| crystal | symmetry | system | expt. | method | atomic volume [Å3/atom] |
|---|---|---|---|---|---|
| orthorhombic Al3As2Sb | Imm2 | - | - | SevenNet-l3i5 (machine-learned potential) | 26.1 |
| trigonal LiBS2 | P3m1 | - | - | SevenNet-l3i5 (machine-learned potential) | 15.0 |
| hexagonal BAs | P63/mmc | - | BAs (F-43m): volume 13.63 Å³/atom (diffraction) | rev-vdW-DF2 | 18.4 |
| tetragonal In2AsSb | P-4m2 | - | - | PET-MAD-S 1.6 (machine-learned potential) | 31.6 |
| monoclinic PbSnGeSi3N8 | Pm | biaxially strained by -1% in the (001) plane | - | PET-MAD-S 1.6 (machine-learned potential) | 12.5 |
| trigonal NbTiSr2Se6 | P-3m1 | - | - | DFT (PBEsol) | 24.0 |
| wurtzite GaN | - | - | volume 11.52 Å³/atom (diffraction) | PET-MAD-S 1.6 (machine-learned potential) | 11.4 |
| Fe3Ge | Pm-3m | - | Fe3Ge (P63/mmc): volume 12.21 Å³/atom (diffraction) | revTPSS | 11.5 |
| monoclinic AlSc5N6 | C2/m | - | - | r2SCAN meta-GGA | 10.9 |
| tetragonal NiK2O2 | I4/mmm | biaxially strained by -3.6% in the (001) plane | unstrained NiK2O2 (I4/mmm): volume 20.06 Å³/atom (diffraction) | DFT (PBEsol) | 18.4 |
| monoclinic Zr2Hf3C4N | Cm | biaxially strained by -3% in the (100) plane | - | PET-OMat-S (machine-learned potential) | 12.0 |
| tetragonal TiHfO4 | P-421m | biaxially strained by +1.2% in the (001) plane | - | SevenNet-0 (machine-learned potential) | 11.9 |
| GeSiO4 | F-43m | - | - | PBEsol+U | 18.8 |
| 1T-WS2 | P-3m1 | - | WS2 (R3m): volume 17.74 Å³/atom (diffraction) | GFN1-xTB (tight binding) | 16.2 |
| tetragonal SnHfSr2O6 | I4/m | biaxially strained by -2% in the (001) plane | - | DFT (PBEsol) | 13.0 |
| trigonal SnGe2 | P3m1 | - | - | DFT (PBEsol) | 26.7 |
| AuCu3-type Pd3La | - | - | volume 18.89 Å³/atom (diffraction) | DFT (PBE) | 18.9 |
| wüstite (FeO) | - | - | volume 10.12 Å³/atom (298 K, diffraction) | PET-OMat-S (machine-learned potential) | 10.6 |
| cubic Sn6Ga6CrTb4 | Im-3m | - | - | DFT (PBE) | 22.2 |
| TiNiGe | P4/nmm | - | - | DFT (PBE) | 14.3 |
| Sc2Ge2Te5 | P-3m1 | +1.2% biaxial strain in the (0001) plane | - | rev-vdW-DF2 | 29.0 |
| Ta6GaSn | P-6m2 | - | - | PET-OMat-S (machine-learned potential) | 18.3 |
| orthorhombic Zn2Hg3Cd3Se8 | Cmm2 | biaxially strained by +1.6% in the (001) plane | - | PET-OMat-S (machine-learned potential) | 28.8 |
| LuYAl2O6 | R32 | - | - | MACE-MPA-0 (machine-learned potential) | 10.2 |